{"formula": "CaNiSi2Zn", "sg": "I-4m2", "xc": "r2SCAN", "phonon-limited resistivity at 300 K along the best direction in r2SCAN [μΩ cm]": 10.56, "ratio of the highest to the lowest resistivity by direction in r2SCAN": 1.19, "phonon-limited resistivity at 77 K by Ziman's formula in r2SCAN [μΩ cm]": 1.51, "rise of the phonon-limited resistivity with temperature at 300 K in r2SCAN [% per K]": 0.39, "Drude lifetime of the electrons at 300 K in r2SCAN [fs]": 17.2, "plasma energy in r2SCAN [eV]": 4.91}
{"formula": "lithium orthomolybdate", "sg": "I-4", "xc": "r2SCAN", "volume [Å³ per atom]": 13, "experimental value": "Li2MoO4 (R-3): volume = 13.49 Å³/atom (150 K, diffraction)"}